Computed values

With HSE06@PBE, we obtain for ordered In₀.₅Ga₀.₅Se (space group P-6m2, No. 187) a calculated min. direct gap of 1.064 eV.

Calculations on hexagonal GeSb4Te7 (space group P-3m1) with HSE06@PBE (remark: doubtful: the step to a band edge, which was taken from another method's bands, may not hold here) yield a calculated min. direct gap of 0.273 eV.

With DFT (PBE), we obtain for lanthanum lutetium oxide (space group P3m1, No. 156) (in the LaGdO₃ lattice) a calculated min. direct gap of 4.331 eV. When LaLuO3 (Pnma) is measured, the optical gap is 5.6 eV (at an unstated temperature, on a single crystal).

Calculations on a two-dimensional structure of GeInSbTe₄ with HSE06 hybrid DFT yield a calculated min. direct gap of 1.161 eV.

With DFT (PBEsol), we obtain for InBN₂ (space group P3m1, No. 156) a calculated min. direct gap of 0.825 eV.

With DFT (PBE), we obtain for NaCdAsO4 (space group Pnma) a calculated min. direct gap of 2.159 eV.

With GW (G0W0 from PBE), we obtain for aluminum niobate (space group Cmmm, No. 65) (+1% [001] uniaxial strain) a calculated min. direct gap of 3.080 eV.

With DFT (PBE), we obtain for Sn₂ZrTiO₆ (space group P4mm, No. 99) a calculated min. direct gap of 2.143 eV.

With GW (G0W0 from PBE), we obtain for perovskite-type RbNbO3 (space group Amm2) (+2.4% uniaxial strain along [001], other dimensions held) a calculated min. direct gap of 4.627 eV.

Calculations on La₂YAl₃O₉ (space group Cmmm, No. 65) with DFT (PBE) yield a calculated min. direct gap of 3.498 eV.

Calculations on B2NAs (space group P-6m2) (on the lattice of B2NP) with optB88-vdW yield a calculated min. direct gap of 0.426 eV.

With HSE06 hybrid DFT, we obtain for MgCa₂TeO₆ (space group Fm-3m, No. 225) a calculated min. direct gap of 4.347 eV.